PBEsol gives RbLuO₂ [P6₃/mmc, no. 194] a lowest zone-center optical phonon frequency (negative if imaginary) of 38.85 cm-1, a mean electronic dielectric constant ε_∞ of 3.908, a direction-averaged lattice contribution to the thermal conductivity at 300 K of 9.032 W m⁻¹ K⁻¹, a phonon thermal conductivity perpendicular to the c-axis at 300 K of 11.22 W m⁻¹ K⁻¹, a lattice thermal conductivity κ_L along c at 300 K of 4.662 W m⁻¹ K⁻¹ and an average κ_L at 300 K (isotopically pure) of 9.126 W m⁻¹ K⁻¹.
vdW-DF-cx gives CuAu-ordered copper aluminum selenide a cell volume per atom of 21.3 Å^3/atom. Experimentally, CuAlSe2 (I-42d) has a volume of 21.54 Å³/atom (diffraction).